Formula	Space group	Theory	Calculated band gap with spin-orbit coupling [eV]	expt.
alpha-Na2MgPb	-	DFT-HSE06	0.00	band gap 0 eV (metallic, no gap)
CoIr3	R-3m	DFT-r2SCAN	0.00	-
orthorhombic AgPdTe2	Pmma, #51	DFT-HSE06	0.00	-
orthorhombic Tl2AlF5	Cmcm, #63	DFT-HSE06	4.78	-
tetragonal La2Ga2Sn	P4/mbm, #127	DFT-r2SCAN	0.00	-
monoclinic Ta9Nb2	C2/m, #12	DFT-r2SCAN	0.00	-
Ti4InBi	Cmmm	DFT-r2SCAN	0.00	-
orthorhombic Ca3Pd4Sn4	Immm, #71	DFT-r2SCAN	0.00	-
monoclinic La4SiBiTe2	P2/m, #10	r2SCAN+rVV10	0.00	-
monoclinic Ni2RhSn	C2/m, #12	DFT-r2SCAN	0.00	-
tetragonal HfTaSi	I4/mmm, #139	DFT-r2SCAN	0.00	-
orthorhombic YPtGeSi	Cmcm, #63	DFT-r2SCAN	0.00	-
Y2WCoSi2C	Cm	DFT-r2SCAN	0.00	-
monoclinic La6PtTe5	C2/m, #12	DFT-HSE06	0.00	-
BaZnSn	P-6m2	DFT-HSE06	0.00	-
orthorhombic Ta4NbRh	Cmmm, #65	DFT-r2SCAN	0.00	-
Li3Mn2PuSe6	C2/m	DFT-r2SCAN	0.00	-
CaAuInGa	Cmc21	DFT-r2SCAN	0.00	-
Sr3Ni4Ir2	C2/m	DFT-r2SCAN	0.00	-
monoclinic La6Sb3AsP2	C2/m, #12	DFT-HSE06	0.00	-
monoclinic Cs2Sn2As2Se	C2/m, #12	DFT-HSE06	0.00	-
orthorhombic SrIrGe2	Cmcm, #63	DFT-r2SCAN	0.00	-
rhombohedral AuSnGeAs	R3m, #160	DFT-HSE06	0.00	-
hexagonal YbAuAs	P6_3/mmc, #194	DFT-HSE06	0.00	-